First-principles data

Ni2RuSi3 (P-4m2) was studied in PET-OMat-S (machine-learned potential), where its average volume per atom equals 13.6 Å3/atom.
hcp Pb (P6_3/mmc) was studied in SCAN, where its near-Fermi-level density of states (DOS, window half-width ≈ 0.2 eV) equals 0.559 states/eV per atom.
Within PBE, Hf substituting for La (5-fold site) in La2Bi (I4/mmm) (1 in 20) is found to have a near-Fermi-level density of states (DOS, window half-width ≈ 0.4 eV) of 1.162 states/eV per atom.
Within MACE-MPA-0 (machine-learned potential), MgInPO5 (P21/c) is found to have an average volume per atom of 13.3 Å3/atom.
Nb substituting for Ti in CNTiV (R3m) (on 1 of 7 sublattice sites) was studied in AM05, where its near-Fermi-level density of states (DOS, window half-width ≈ 0.4 eV) equals 0.428 states/eV per atom.
A (100)-oriented surface of As2CoFe (Pmn2_1) (film thickness 8.5 Å) was studied in PBEsol (remark: doubtful), where its γ_surf equals 1.93 J/m².
A 2D sheet of Bi3SbTe6 (Pm) (1 layer thick) was studied in LDA, where its valence band maximum below the vacuum level equals 5.46 eV.
AuIPTe (Pmc2_1) was studied in LAK, where its near-Fermi-level density of states (DOS, window half-width ≈ 0.4 eV) equals 0.475 states/eV per atom.
Within optB88-vdW, 1T-NbS2 is found to have a near-Fermi-level density of states (DOS, window half-width ≈ 0.4 eV) of 0.554 states/eV per atom and a highest Γ-point phonon frequency of the simulation cell of 382.6 cm⁻¹.
AlIn3P4 (P-43m) was studied in PBE+D4, where its average volume per atom equals 24.1 Å3/atom.
The (11-20) surface of Li3As (P6/mmm) (11.3 Å film) was studied in r2SCAN+D3(BJ), where its E_vac − E_CBM equals 2.95 eV.
A neutral vacancy on the Te sublattice in a sheet of HfSeTe (48-atom supercell) was studied in PBE (remark: doubtful), where its WF equals 4.60 eV.
A 2D sheet of GaInSe2 (P-3m1) (3-layer stack) was studied in PET-OMat-S+D3(BJ) (machine-learned potential), where its cleavage energy equals 0.31 J/m².
A (110)-oriented surface of InTe (Fm-3m) (film thickness 20.0 Å) was studied in PBE, where its theoretical band gap E_g equals 0.00 eV. In the lab, bulk InTe (I4/mcm) shows a band gap of 0.22 eV (polycrystal, optical absorption).
Within LDA, a sheet of TiSnTaS6 (R3) (2 layers) is found to have a near-Fermi-level density of states (DOS, window half-width ≈ 0.2 eV) of 0.202 states/eV per atom.
Within LDA, Bi substituting for Sn in Ge3N8Sn3 (R-3m) (on 1 of 6 sublattice sites) (remark: doubtful: it includes the strain energy of another functional's geometry) is found to have a ΔE_sub of 3.17 eV.
A (11-20)-oriented surface of GaInPSb (R3m) (film thickness 8.5 Å) was studied in LDA, where its E_vac − E_CBM equals 4.17 eV.
A (11-20)-oriented surface of AgIn3Ni (P3m1) (film thickness 7.0 Å) was studied in MACE-MPA-0 (machine-learned potential), where its γ_surf equals 0.57 J/m².
A neutral vacancy on the N sublattice (site 1 of 6) in Ga5InN6 (P3m1) (supercell size: 36 atoms, reference: pure elements) was studied in PBE, where its defect formation energy equals 3.38 eV.
O2Ru (P4_2/mnm) was studied in r2SCAN, where its cell parameter a equals 4.479 Å and its length of lattice vector c equals 3.108 Å. In experiments on O2Ru (P42/mnm), a = 4.51, c = 3.11 Å (tetragonal).
Al2GaInO6 (R3) was studied in SevenNet-0 (machine-learned potential), where its Hill-averaged shear modulus G_H equals 90.02 GPa, its polycrystalline Young's modulus (Hill) equals 233.1 GPa, its highest Γ-point phonon frequency of the simulation cell equals 668.1 cm⁻¹, its E_mix (ref. AlInO3 and AlGaO3, both R3c) equals 12.78 meV per atom, its Poisson's ratio ν_H in the Hill approximation equals 0.295 and its polycrystalline longitudinal sound velocity equals 7.454 km/s.
Within r2SCAN+D3(BJ), Bi2InSbTe6 (Cm) (remark: doubtful: it includes the strain energy of another functional's geometry) is found to have an E_mix (ref. BiSbTe3 and BiInTe3, both C2/m) of -3.294 meV per atom.
Within r2SCAN, a neutral vacancy on the F sublattice in FLi (Fm-3m) (54-atom supercell) is found to have a net μ_spin per cell of 1 μB and a largest local spin magnetic moment μ_spin of 0.016 μB.
FeLa3O6 (R3) was studied in PET-OMat-S (machine-learned potential), where its single-crystal elastic constant C44 equals 40.21 GPa and its Poisson's ratio ν_H in the Hill approximation equals 0.333.